DFT results

crystal	symmetry	case	theory	remark	ω_max(Γ) [1/cm]	expt.
hexagonal scandium cobalt silicide ScCo4Si	P-6m2	-	MACE-MPA-0 (machine-learned potential)	without LO-TO splitting	404	-
tetragonal Ag2Hg intermetallic	I4/mmm	-	PET-OMAD-S (machine-learned potential)	without LO-TO splitting	145	-
trigonal Hg2Zn2S3Se	P3m1	-	LDA	without LO-TO splitting	336	-
zinc-blende GaAs	F-43m	-4.5% uniaxial strain along [111], other dimensions held	PET-OMAD-S (machine-learned potential)	without LO-TO splitting	277	unstrained GaAs (F-43m): highest zone-centre phonon = 269 cm⁻¹ (far-infrared ellipsometry)